Computed values

Within HSEsol, a MgZnO₂(112̄0) slab (R3m) (4.9 Å thick film) is found to have a computed smallest direct gap of 3.700 eV. In the lab, MgZnO2 (alloy, P63mc) shows a band gap of 4.5 eV (film).